DFT results

formula & symmetry & system & experiment & theory & remark & result \\
\hline
Ga2AlBP4 & Pm & -1.5% biaxial strain in the (001) plane & - & GGA-PBEsol & - & strain energy E$_{s}$ 5.597 meV atom⁻¹; mean in-plane normal stress in the tension-positive convention -3.384 GPa \\
W3S5Te & - & sheet, +1.5% biaxial strain in its plane & - & GGA-PBEsol & doubtful & valence band maximum below the vacuum level 5.14 eV \\
Ti$_{2}$CN & R$\bar{3}$m, No. 166 & at 5 GPa & - & r2SCAN+rVV10 & - & average DOS within approximately ±0.2 eV of the Fermi level 0.311 states/eV per atom; ⟨v$_{F}$⟩ 6.384 10⁵ m/s \\
ScFeCl6 & - & sheet, +2% biaxial strain in its plane & - & MACE-MPA-0 (machine-learned potential) & - & strain energy E$_{s}$ 3.108 meV atom⁻¹; mean normal membrane stress (tension positive) 0.553 N/m \\
CrSi2 & Fm-3m & - & CrSi2 (P6422): highest zone-centre phonon = 456 cm⁻¹ (single crystal, 295 K, circularly polarised Raman) & WC & without LO-TO splitting & highest Γ-point phonon frequency 321 cm^-1 \\
Ag$_{3}$SbTe$_{4}$ & Pm$\bar{3}$m, No. 221 & - & - & GGA-PBEsol & - & K$_{0}$ 69 GPa \\
BaBiO3 & Pm-3m & - & BaBiO3 (C2/m): volume = 16.51 Å³/atom (diffraction) & GGA-PBE & - & mean atomic volume 17.3 Å3/atom \\
orthorhombic NiGe & - & - & - & GGA-PBEsol & - & average DOS within approximately ±0.2 eV of the Fermi level 0.299 states/eV per atom \\
hexagonal V3ReS4Se4 & P-6m2, No. 187 & - & - & PBE+D3(BJ) & - & unit-cell parameter a 3.233 Å; cell length c 23.84 Å; ρ 6.025 g/cm3; ⟨d$_{NN}$⟩ 2.409 Å \\
Ge2STe & Cm & -2% biaxial strain in the (001) plane & - & GGA-PBEsol & - & strain energy E$_{s}$ 4.984 meV atom⁻¹; mean in-plane normal stress in the tension-positive convention -1.700 GPa \\
CoAl & R$\bar{3}$m, No. 166 & +2% biaxial strain in the (0001) plane & - & GGA-PBEsol & - & average DOS within approximately ±0.2 eV of the Fermi level 0.850 states/eV per atom; ⟨v$_{F}$⟩ 3.583 10⁵ m/s; spin polarisation in the vicinity of the Fermi level -31.10 %; largest on-site spin moment 0.656 Bohr magnetons; strain energy E$_{s}$ 8.248 meV atom⁻¹; mean in-plane normal stress in the tension-positive convention 5.540 GPa \\
ScInGa$_{2}$O$_{6}$ & R3, No. 146 & - & - & GGA-PBE & - & mean atomic volume 11.3 Å3/atom \\